Calculated properties

GaS, sheet by MS2 → heat of formation -0.69 eV atom⁻¹
Ge6C5 in C2/m by MACE-MPA-0 (machine-learned potential) → heat of formation 1.08 eV atom⁻¹
SnSiS4 in C2 by MACE-MPA-0 (machine-learned potential) → heat of formation -0.41 eV atom⁻¹
In2Ga3PAs4 in R3m by LDA → heat of formation -0.27 eV atom⁻¹
ScTiH4 in R-3m by r2SCAN (remark: doubtful: it includes the strain energy of another functional's geometry) → heat of formation -0.63 eV atom⁻¹
GeO2 (germanium dioxide) in C2221 by PBE+D3(BJ) → heat of formation -1.46 eV atom⁻¹; vs experiment: GeO2 (phase not stated): formation enthalpy -580 kJ/mol (298 K)
Ni8Ge3Si5 in Pm by r2SCAN → heat of formation -0.38 eV atom⁻¹
CdMgSe2 in P-6m2 by PET-OMAD-S (machine-learned potential) (remark: doubtful: it includes the strain energy of another functional's geometry) → heat of formation -0.62 eV atom⁻¹
SnGeSeTe in P4/mmm by PBE → heat of formation -0.22 eV atom⁻¹
InGa2AlP4 in R3m by PET-MAD-S 1.6 (machine-learned potential) → heat of formation -0.51 eV atom⁻¹
ZrTi6PtSi8 in Pm by LDA (remark: doubtful: it includes the strain energy of another functional's geometry) → heat of formation -0.75 eV atom⁻¹
TaW5CN5 in P3m1 by PET-OMAD-S (machine-learned potential) → heat of formation -0.16 eV atom⁻¹
Ni3Cu3Sn2 in R-3m by r2SCAN (remark: doubtful: it includes the strain energy of another functional's geometry) → heat of formation -0.02 eV atom⁻¹
SnSi3C2Ge2 in Amm2 by PBEsol → heat of formation 0.37 eV atom⁻¹
Al3NAs2 in I-4m2 by PBEsol → heat of formation -0.49 eV atom⁻¹
Gd3Pt4Au7 in Pnnm by PBE+U → heat of formation -0.56 eV atom⁻¹
La2TiRuO6 in P4/mmm by r2SCAN+rVV10 (remark: doubtful: it includes the strain energy of another functional's geometry) → heat of formation -3.02 eV atom⁻¹
γ-Si3N4 in Fd-3m by PBE → heat of formation -0.95 eV atom⁻¹; vs experiment: formation enthalpy -776 kJ/mol (powder, oxide melt drop solution calorimetry)
Pd5CaSe in P4/mmm by r2SCAN+rVV10 → heat of formation -0.45 eV atom⁻¹
MoP (molybdenum phosphide) in P63/mmc, initial symmetry P63mc by PET-OMAD-S (machine-learned potential) → heat of formation -0.67 eV atom⁻¹
GeCSi6 in Cm by PET-OMat-S (machine-learned potential) → heat of formation 0.18 eV atom⁻¹
MgZnSe2 in R-3m by r2SCAN → heat of formation -0.98 eV atom⁻¹
ZrTaC2 in P4/mmm by PW91 (remark: doubtful: it includes the strain energy of another functional's geometry) → heat of formation -0.82 eV atom⁻¹
Cr3V2Si3 in Ibam by PBE → heat of formation -0.43 eV atom⁻¹
TlVO2 in P212121 by PBE+U → heat of formation -1.78 eV atom⁻¹
Ge2BiGa3S8 in C222 by RPBE (remark: doubtful: it includes the strain energy of another functional's geometry) → heat of formation -0.17 eV atom⁻¹
Co2NiSi6 in P-3m1 by SevenNet-0 (machine-learned potential) → heat of formation -0.45 eV atom⁻¹
Nb3WIr4Si4 in Pm by vdW-DF (remark: doubtful: it includes the strain energy of another functional's geometry) → heat of formation -0.57 eV atom⁻¹
Ta4Nb3C7 in R-3m by PBE → heat of formation -0.64 eV atom⁻¹
GeSc2S4 in I-4m2 by LDA → heat of formation -1.56 eV atom⁻¹
HfPtSe4 in P2/m by MACE-MPA-0+D3(BJ) (machine-learned potential) → heat of formation -0.78 eV atom⁻¹
Hf3MoNb2N6 in P-3m1 by WC → heat of formation -1.66 eV atom⁻¹